Simulation summary

ScGa2AlN4 [Pm], Pb substituting for Sc, 1 in 4 by DFT-LDA => calculated max. energy gap near EF 1.628 eV, calculated energy gap between occupied and unoccupied states 0.000 eV
MgCd₂Zn₄Te₇ [R3m], neutral Mg_{Zn} center (site 4 of 4), 42-atom cell by r2SCAN+D3(BJ)-ATM+SOC => calculated max. energy gap near EF 1.182 eV, calculated energy gap between occupied and unoccupied states 1.182 eV
In₂Ga₂Al₃As₇ [Cm] by HSE06 hybrid DFT => calculated max. energy gap near EF 1.583 eV, calculated energy gap between occupied and unoccupied states 1.583 eV
Ba₂MgF₆ [P-3m1], neutral Oᵢ center, 27-atom cell by optB86b-vdW => calculated max. energy gap near EF 3.852 eV, calculated energy gap between occupied and unoccupied states 3.852 eV
RbNbCl₆ [R-3m], Se_{Cl} center, 1 in 24 by HSE06 hybrid DFT => calculated max. energy gap near EF 1.935 eV, calculated energy gap between occupied and unoccupied states 1.935 eV, net spin magnetization integrated over the cell 1 μ_B, largest atomic spin magnetic moment 0.540 μ_B
Cs₂LiCrI₆ [P-3m1], neutral Iᵢ center, 30-atom cell by HSE06 hybrid DFT => calculated max. energy gap near EF 1.512 eV, calculated energy gap between occupied and unoccupied states 1.056 eV, net spin magnetization integrated over the cell 10 μ_B, largest atomic spin magnetic moment 3.306 μ_B
Cu2GaAlS4 [I-42m] by r2SCAN meta-GGA => calculated max. energy gap near EF 1.306 eV, calculated energy gap between occupied and unoccupied states 1.306 eV
MgAg₂SiS₄ [I-42m], neutral Mg_{Si} center, 32-atom cell by r2SCAN0 => calculated max. energy gap near EF 2.234 eV, calculated energy gap between occupied and unoccupied states 0.000 eV, largest atomic spin magnetic moment 0.179 μ_B
In₂STe₂ [Cm] by DFT (PBEsol) => calculated max. energy gap near EF 0.892 eV, calculated energy gap between occupied and unoccupied states 0.892 eV
InCrGaF6 [C2], neutral In interstitial, 27-atom cell by HSE06 hybrid DFT => calculated max. energy gap near EF 2.279 eV, calculated energy gap between occupied and unoccupied states 2.279 eV, net spin magnetization integrated over the cell 11 μ_B, largest atomic spin magnetic moment 3.275 μ_B
NiAs-type MgTe [P6₃/mmc], Sr_{Mg} center, 1 in 24 by r2SCAN meta-GGA => calculated max. energy gap near EF 1.473 eV, calculated energy gap between occupied and unoccupied states 1.473 eV; vs experiment: undoped MgTe (F-43m): band gap 3.6 eV
Sr₃La₄O₉ [R3], neutral Sr_{La} center (site 2 of 4), 32-atom cell by r2SCAN meta-GGA => calculated max. energy gap near EF 3.510 eV, calculated energy gap between occupied and unoccupied states 0.000 eV
Cs₂LiTlCl₆ [Fm-3m] by HSE06 hybrid DFT => calculated max. energy gap near EF 3.422 eV, calculated energy gap between occupied and unoccupied states 2.860 eV
RbNaPb₂As₂ [P3m1] by HSE06 hybrid DFT => calculated max. energy gap near EF 0.520 eV, calculated energy gap between occupied and unoccupied states 0.520 eV
SrPb₃Ti₄O₁₂ [Amm2], Sn_{Pb} center (site 1 of 3), 1 in 6 by r2SCAN+rVV10 (remark: doubtful: it relaxed to a cell whose proportions differ from the given one's by over 8%) => calculated max. energy gap near EF 1.516 eV, calculated energy gap between occupied and unoccupied states 1.516 eV
MgHgZnSe3 [P3m1] by DFT (PBEsol) => calculated max. energy gap near EF 0.247 eV, calculated energy gap between occupied and unoccupied states 0.247 eV
CdTiO₃ [Pmc2₁], neutral V_{O} center (site 3 of 4), 40-atom cell by r2SCAN meta-GGA => calculated max. energy gap near EF 1.403 eV, calculated energy gap between occupied and unoccupied states 0.882 eV; vs experiment: undoped CdTiO3 (phase not stated): band gap 2.8 eV
Bi2Si3O9 [P63/m], B substituting for Si, 1 in 6 by HSE06 hybrid DFT => calculated max. energy gap near EF 4.567 eV, calculated energy gap between occupied and unoccupied states 0.000 eV
NaAuPbTe₂ [P-1] by HSE03 => calculated max. energy gap near EF 1.387 eV, calculated energy gap between occupied and unoccupied states 1.387 eV
Ga4BAs5 [I-4] by HSE06 hybrid DFT => calculated max. energy gap near EF 1.855 eV, calculated energy gap between occupied and unoccupied states 1.855 eV
tetragonal SrTiO₃ [I4/mcm] by LDA+U => calculated max. energy gap near EF 2.194 eV, calculated energy gap between occupied and unoccupied states 2.194 eV; vs experiment: band gap 3.22 eV (perovskite, single crystal, 8 K, photoluminescence)
AgAlO₂ [Pna2₁], substitutional vanadium impurity at the Ag site, 1 in 8 by HSE06 hybrid DFT (remark: doubtful: the moment doesn't fit the electron count, so bands are partly filled on this k-mesh) => calculated max. energy gap near EF 0.978 eV, calculated energy gap between occupied and unoccupied states 0.000 eV, net spin magnetization integrated over the cell 3.5 μ_B, largest atomic spin magnetic moment 2.659 μ_B; vs experiment: undoped AgAlO2 (Pna21): band gap 2.95 eV (powder)
Ag₄TeO₄S [P2₁3], Fe_{Ag} center (6-fold site), 1 in 16 by CAM-B3LYP (remark: doubtful) => calculated max. energy gap near EF 2.656 eV, calculated energy gap between occupied and unoccupied states 2.656 eV
AgCl [R3m], S_{Cl} center (site 2 of 3), 1 in 12 by MS1 (remark: doubtful: the moment doesn't fit the electron count, so bands are partly filled on this k-mesh) => calculated max. energy gap near EF 1.231 eV, calculated energy gap between occupied and unoccupied states 0.000 eV; vs experiment: undoped AgCl (rock-salt, Fm-3m): band gap 3.2 eV (300 K, indirect)
LiCa₂TcH₆ [Fm-3m], Mn_{Tc} center, 1 in 4 by TPSSh => calculated max. energy gap near EF 2.697 eV, calculated energy gap between occupied and unoccupied states 2.697 eV
orthorhombic LaGaO₃, Y_{La} center, 1 in 8 by r2SCAN+D3(BJ)-ATM => calculated max. energy gap near EF 4.419 eV, calculated energy gap between occupied and unoccupied states 4.419 eV; vs experiment: undoped LaGaO3 (Pnma): band gap 4.4 eV
SrP [P-62m], Si_{P} center (site 1 of 2), 1 in 18 by CAM-B3LYP (remark: doubtful) => calculated max. energy gap near EF 3.060 eV, calculated energy gap between occupied and unoccupied states 3.060 eV
LiAgSO₄ [I-4], Hg_{Ag} center, 1 in 5 by DD-r2SCANH (remark: doubtful) => calculated max. energy gap near EF 3.392 eV
ordered Rb₀.₅Li₀.₅Cl [Cmcm], neutral V_{Li} center, 48-atom cell by HSE06 hybrid DFT => calculated max. energy gap near EF 4.710 eV, calculated energy gap between occupied and unoccupied states 1.636 eV, net spin magnetization integrated over the cell 1 μ_B, largest atomic spin magnetic moment 0.374 μ_B
ScIn2CrO6 [R3] by HSE06 hybrid DFT => calculated max. energy gap near EF 3.528 eV, calculated energy gap between occupied and unoccupied states 3.528 eV, largest atomic spin magnetic moment 2.630 μ_B
8H-SiC by HSE06 hybrid DFT => calculated max. energy gap near EF 2.752 eV, calculated energy gap between occupied and unoccupied states 2.752 eV; vs experiment: band gap 2.86 eV (8H, indirect, exciton gap)
WMo3S4Te4 [Pmm2], neutral Te vacancy (next to 2 Mo and 1 W), 24-atom cell by evGW0@r2SCAN => calculated max. energy gap near EF 0.780 eV, calculated energy gap between occupied and unoccupied states 0.780 eV